Calculated properties

crystal & symmetry & system & measured & functional & remark & result \\
\hline
Y$_3$ScC$_2$Se$_2$ & P3m1 & - & - & LDA & doubtful: it includes the strain energy of another functional's geometry & energy of formation -1.21 eV per atom \\
In$_2$Al$_5$P$_3$Sb$_4$ & R3m & - & - & SevenNet-0 (machine-learned potential) & - & bulk modulus 52 GPa \\
intermetallic Ba$_2$SrCa & Cmm2 & - & - & rev-vdW-DF2 & - & density of states within about 0.2 eV of the Fermi level 1.227 states/eV per atom \\
Zr$_3$SiSe & Cmcm & biaxially strained by +2.4% in the (001) plane, cell otherwise fixed & - & r²SCAN & - & lowest optical phonon at the zone centre (negative if imaginary) 72.42 cm⁻¹ \\
CsAlSe$_3$ (cesium aluminum selenide) & Cc & -0.8% equibiaxial strain in (001) & - & HSE06 & - & lowest optical phonon at the zone centre (negative if imaginary) 22.64 cm⁻¹ \\
Cu$_2$CoI$_4$ (copper cobalt iodide) & I$\bar{4}$2m & - & - & WC & - & net moment 0.00 μB per atom \\
SrAl2O4 & C2 & +1.5% biaxial strain in the (010) plane, other dimensions held & unstrained SrAl2O4 (P21): optical gap = 6.5 eV (onset of fundamental absorption in VUV spectra) & DD-r2SCANH & - & computed smallest direct gap 7.936 eV \\
Ca$_2$Rh$_3$As (calcium rhodium arsenide) & R$\bar{3}$m & - & - & PBEsol & - & resistivity at 300 K 31.9 μΩ cm \\
Cd4Hg4S7Se & P3m1 & - & - & PET-OMAD-S (machine-learned potential) & - & energy of formation -0.40 eV per atom \\
H2ScBr5 & P1 & - & - & HSE06+D3(BJ) & - & computed band gap 4.08 eV \\
intermetallic TaNbMo$_8$ & Cmmm & biaxially strained by +2% in the (001) plane, cell otherwise fixed & - & r²SCAN & without LO-TO splitting & top optical phonon 254 cm⁻¹ \\
Mg$_2$HgZnTe$_4$ (magnesium mercury zinc telluride) & P$\bar{4}$m2 & - & - & r²SCAN & - & lattice constant a 4.526 Å; lattice constant c 12.84 Å; density 5.210 g/cm³; mean distance to the nearest neighbour 2.755 Å \\
AgCu$_2$SbTe$_4$ & I$\bar{4}$2m & - & - & LDA & - & energy of formation 0.01 eV per atom \\
ZrPbO$_4$ (zirconium lead oxide) & Cmmm & in the unit cell of ZrSnO$_4$ & - & mTASK & - & computed band gap 2.67 eV \\
K2LuGaO4 & P2/m & - & - & PBEsol & - & volume 13.6 Å³ per atom \\
intermetallic W$_4$CuGa & I422 & - & - & PBEsol & - & density of states within about 0.2 eV of the Fermi level 0.590 states/eV per atom; shear modulus (Hill average) 85.48 GPa; Young's modulus (Hill average) 231.8 GPa; elastic constant C11 360.6 GPa; elastic constant C12 255.7 GPa; elastic constant C13 200.5 GPa \\
scheelite-type BaMoO$_4$ & - & - & - & r²SCAN & - & lowest optical phonon at the zone centre (negative if imaginary) 77.15 cm⁻¹; mean electronic relative permittivity 3.376; long-wavelength refractive index (mean over directions) 1.837; birefringence (extraordinary less ordinary index) -0.006 \\
Ca$_2$C (calcium carbide) & Fm$\bar{3}$m & - & - & PBEsol+SOC & - & volume 19.9 Å³ per atom \\
Cd$_5$STe$_4$ & R3m & +1.6% uniaxial deformation along [1$\bar{1}$00] & - & CHGNet 0.3.0 (machine-learned potential) & - & volume 34.1 Å³ per atom \\
TaRu3Zn2 & P4/mmm & - & - & r²SCAN & - & density of states within about 0.4 eV of the Fermi level 0.701 states/eV per atom; highest zone-centre vibration of the computed cell 247.3 cm⁻¹ \\
LaBrI$_2$ & Cmcm & +1.5% equibiaxial strain in (010) & - & optB88-vdW & - & energy relative to the unstrained cell 3.446 meV/atom; mean in-plane stress, positive in tension 0.951 GPa \\
Sr$_2$Mo$_4$SiGe$_3$C$_2$ & I4mm & - & - & BEEF-vdW & - & density of states within about 0.4 eV of the Fermi level 0.503 states/eV per atom; energy of mixing from SrMo2Si2C and SrMo2Ge2C in the P4/mmm structure -0.316 meV/atom \\
MgPd2Zn3 & P6/mmm & - & - & HISS & - & computed band gap 0.00 eV \\
intermetallic RuCu$_7$ & P4/mmm & - & - & r2SCAN+SOC & - & density of states within about 0.2 eV of the Fermi level 0.751 states/eV per atom \\
CdZn3Se2Te2 & Cm & +2.4% biaxial strain in the (001) plane & - & HSE06 & - & lowest optical phonon at the zone centre (negative if imaginary) 42.90 cm⁻¹ \\
HfPdGe$_2$ (hafnium palladium germanide) & P4/mmm & - & - & SCAN & doubtful: it includes the strain energy of another functional's geometry & energy of formation -0.50 eV per atom \\
fluorite-type SnO$_2$ & - & - & - & r²SCAN & - & energy relative to the Pnma structure 110.0 meV/atom \\
intermetallic Zr$_2$CoRh & P4/mmm & - & - & GAM & - & net moment 0.37 μB per atom \\
Co2FeAl & Fm-3m & +1.5% uniaxial strain along [111] & CoFe0.5Al0.5 (Pm-3m): ordered moment = 2.68 μB (film, 10 nm, for Fe, 300 K, XMCD sum rules) & optB88-vdW & - & density of states within about 0.2 eV of the Fermi level 0.284 states/eV per atom; mean Fermi velocity 5.953 10⁵ m/s; spin polarisation near the Fermi level 51.35 %; largest spin moment on one atom 2.702 μB; energy relative to the unstrained cell 2.395 meV/atom; uniaxial stress, positive in tension 4.516 GPa \\
LaLu$_3$O$_6$ (lanthanum lutetium oxide) & Pmn2$_1$ & -1% equibiaxial strain in (100) & - & SevenNet-0 (machine-learned potential) & - & volume 12.7 Å³ per atom \\
Na2HgSe2 & I4/mmm & - & - & TASK & - & computed band gap 2.39 eV \\
LiRu$_2$B$_2$ (lithium ruthenium boride) & P4/mbm & - & - & r²SCAN & - & density 8.009 g/cm³; mean distance to the nearest neighbour 2.123 Å; lattice constant a 5.773 Å; lattice constant c 2.870 Å; mean distance from the Li site to its 14 nearest neighbours 2.542 Å \\